DFT results

Calculations on PdCa2Si in Amm2 with DFT (r2SCAN) yield an E_f of -0.66 eV/atom.

With HSE06+D3, we obtain for TaTlS3 in Pnma a V/N of 22.0 Å3/atom. In the lab, TaTlS3 (Pnma) shows a volume of 22.97 Å³/atom (diffraction).

With DFT (r2SCAN), we obtain for CaMn3Al9 in C2/m a calculated energy band gap of 0.00 eV.

With r²SCAN+U, we obtain for KCuMg3V3O12 in C2/c a calculated density of 3.53 g/cm3 and an energy above the convex hull of competing phases of -12 meV atom⁻¹.

With DFT (r2SCAN), we obtain for orthorhombic barium indate a shear modulus μ of 42 GPa and an elastic modulus (E) of 111 GPa.

With DFT (r2SCAN), we obtain for Co5Mn (11-20) in P-62m a surface energy γ of 2.03 J m-2.

With DFT (r2SCAN), we obtain for half-Heusler RhZrSb an E_f of -1.14 eV/atom.

Calculations on Heusler MnNi2Ge with DFT (r2SCAN) yield a net spin moment of 1.08 Bohr magnetons per atom.

With r²SCAN+rVV10, we obtain for CdZn3Se4 in P-43m a calculated density of 5.44 g/cm3, an energy above the convex hull of competing phases of 14 meV atom⁻¹ and a cohesive energy of 2.94 eV/atom.

Calculations on Pt3BaSi in P4mm with DFT (r2SCAN) yield a shear modulus μ of 48 GPa and an elastic modulus (E) of 128 GPa.

With DFT (r2SCAN), we obtain for Zr3AsTe3 in P63/m a calculated energy band gap of 0.00 eV.

Calculations on PtSmGe2 in Immm with DFT (r2SCAN) yield a Pt d-projected density of states at the Fermi level of 0.159 per eV per Pt atom.

With DFT (r2SCAN), we obtain for SnFe7N2 in P4/mmm a V/N of 11.5 Å3/atom.

With DFT (r2SCAN), we obtain for Au3Pd7 in C2/m a shear modulus μ of 43.7 GPa and an elastic modulus (E) of 121 GPa.

Calculations on VInO2 in C2/m with r²SCAN+U (remark: the magnetic order is undecided) yield a net spin moment of 0.00 Bohr magnetons per atom.

With r²SCAN+DMFT at 600 K with a fixed double counting, paramagnetic, we obtain for Ni2Ti in I4/mmm a band gap of the paramagnetic state from DMFT of 0.0 eV, a m*/m_DFT from DMFT of 1.22, an electronic specific heat coefficient γ per formula unit from dynamical mean-field theory of 6.2 mJ/(mol K²), a DMFT local moment μ_loc (instantaneous) of 1.58 μB and a long-time μ_loc (DMFT) of 0.09 μB.

Calculations on zirconium diphosphide (ZrP2) in Pnma with DFT (r2SCAN) yield a net spin moment of 0.00 Bohr magnetons per atom.

Calculations on ScAuS2 in R-3m with hybrid DFT (HSE06) yield a calculated energy band gap of 2.15 eV.

Calculations on ZrSc2N3 in Immm with DFT (r2SCAN) yield an E_f of -2.15 eV/atom.

Calculations on barium disulfide (BaS2) in C2/c with DFT (r2SCAN) yield a net spin moment of 0.00 Bohr magnetons per atom.

With r²SCAN+rVV10, we obtain for Cd4SeS3 in Pmn2_1 a bulk elastic modulus of 61 GPa.

Calculations on Al3Ca3SbSi2O14 in P321 with diffusion Monte Carlo on cohesion (with LDA's fixed nodes) yield a diffusion Monte Carlo cohesive energy of 6.086 eV/atom.

Calculations on CrTaO4 in I41md with r²SCAN+DMFT on the frontier bands at 600 K, paramagnetic yield a frontier-band DMFT long-time local moment of 3 μB.

With r²SCAN+rVV10, we obtain for germanium ditelluride (GeTe2) in P-3m1 a shear modulus μ of 8 GPa and an elastic modulus (E) of 24 GPa.

With PBEsol+DMFT at 600 K with a fixed double counting, paramagnetic, we obtain for eta-Co3Mo3C a band gap of the paramagnetic state from DMFT of 0.0 eV, a m*/m_DFT from DMFT of 1.47, an electronic specific heat coefficient γ per formula unit from dynamical mean-field theory of 41.3 mJ/(mol K²), a largest instantaneous local magnetic moment along one axis from DMFT of 1.77 μB and a largest long-lived local moment along one axis in paramagnetic DMFT of 0.47 μB.

Calculations on AgSrP in P6_3/mmc with r²SCAN+rVV10 yield a calculated energy band gap of 0.60 eV.

With the RPA on the volume (on r²SCAN's orbitals), we obtain for Ag2SiTe3 in Imm2 a V_0 (RPA) of 29.97 Å3/atom.

With r²SCAN+U, we obtain for nickel pyrovanadate (Ni2V2O7) in P2_1/c (remark: the magnetic order is undecided) a largest atom-resolved magnetic moment of 1.69 μB, a saturation magnetisation μ_0M_s of 0.00 T and an energy advantage of parallel spin alignment over the best alternative arrangement of -3 meV per magnetic atom.

With DFT (r2SCAN), we obtain for Al3O3N in R-3m a calculated density of 3.74 g/cm3, an energy above the convex hull of competing phases of 57 meV atom⁻¹ and a cohesive energy of 6.21 eV/atom. In the lab, Al3O3N (cubic, Fd-3m) shows a density of 3.78 g/cm³ (calculated from lattice parameter).

With DFT (r2SCAN), we obtain for Zn5Ni4La2 in Fmmm a bulk elastic modulus of 98 GPa.

With r²SCAN+DMFT at 600 K with a fixed double counting, we obtain for Fe3Sc2Si in P6_3/mmc a relative DMFT spectral weight of the magnetic ions at the poorer gap edge (taken as 0 for no gap or a gap set by a wide band) of 0.00 %.

Calculations on Mg5Li3GeSb3 in R3m with DFT (r2SCAN) yield a V/N of 23.6 Å3/atom.